In4PAs2Sb (space group Pm) (+1.5% biaxial strain in the (001) plane) was studied in GGA-PBEsol, where its first-shell P bond distance (max.) equals 2.640 Å and its ε_zz (z normal to the (001) plane) equals -0.904 %. Within GGA-PBEsol, Ca1 Fe1 H6 Mg1 (space group No. 216) ((110)-plane biaxial strain: -1.5%) is found to have an E_strain of 2.226 meV/atom and a direction-averaged in-plane stress σ_ip (positive for tension) of -2.467 GPa. Mn2 Tl1 V1 (space group No. 225) was studied in GGA-PBEsol (remark: doubtful), where its volume equals 14.8 Å³/atom. LiRhPtBi (space group F-43m) was studied in GGA-PBEsol, where its ⟨v_F⟩ equals 2.817 10⁵ m/s. C1 Hf4 N3 (space group No. 65) was studied in r²SCAN, where its calculated E_g equals 0.00 eV. Within GGA-PBEsol, ordered PtNiGe₀.₇₅Si₁.₂₅ (space group No. 6) is found to have a formation energy from the elements of -0.58 eV per atom. Within PET-OMAD-S (machine-learned potential), a sheet of WSe2 (+3% uniaxial strain in its plane, at right angles to a shortest lattice vector) is found to have an E_strain of 9.836 meV/atom and a 2D uniaxial stress σ (positive in tension) of 3.179 N/m. Within LDA, Al4PN3 (space group P-43m) (remark: without LO-TO splitting) is found to have a highest Γ-point phonon frequency of 591 cm^-1. Within mBJ, ordered Na₀.₅Li₀.₅AsSe₂ (space group No. 8) (uniaxially strained by +2% along [010], zero transverse strain) is found to have a hole effective mass (harmonic mean over directions) of 0.656 m₀. Within MACE-MPA-0 (machine-learned potential), L11 NiCu is found to have a lowest optical phonon frequency at Γ (imaginary shown as negative) of 120.6 cm^-1. K1 O2 S1 Sb1 (space group No. 99) (applied [001]–[110] shear of +4.5%) was studied in GGA-PBEsol (remark: doubtful), where its density of states within about 0.2 eV of the Fermi energy equals 0.302 states/eV per atom. Gd1 Th1 (space group No. 221) was studied in GGA-PBEsol (remark: not the ground state; without LO-TO splitting), where its highest Γ-point phonon frequency equals 98 cm^-1. As measured, Si (Fd-3m) has a Poisson's ratio of 0.23 (substrate, approximate), a Knoop hardness of 1100 kgf/mm² (298 K), a longitudinal speed of sound of 9.04 km/s and a transverse speed of sound of 5.5 km/s. hexagonal diamond Si (space group No. 194) was studied in vdW-DF-cx, where its C33 equals 205.6 GPa, its C44 equals 44.56 GPa, its isotropic Poisson ratio (VRH) equals 0.234, its Vickers hardness (empirical model) equals 8.696 GPa, its longitudinal wave velocity of the polycrystalline aggregate equals 8.564 km/s and its isotropic aggregate V_S equals 5.049 km/s. Within r²SCAN, Al2 As4 B1 In1 (space group No. 6) (remark: doubtful: it includes the strain energy of another functional's geometry) is found to have a formation energy from the elements of -0.28 eV per atom. In experiments on BaZr0.5Sn0.5O3 (alloy, Pm-3m), the band gap is 4.2 eV (UV-vis diffuse reflectance at room temperature). Ba2 O6 Sn1 Zr1 (space group No. 123) was studied in GGA-PBE, where its calculated E_g equals 2.36 eV. Within MACE-MPA-0+D3(BJ) (machine-learned potential), Al2 As4 B1 Ga1 (space group No. 6) is found to have a volume of 20.6 Å³/atom.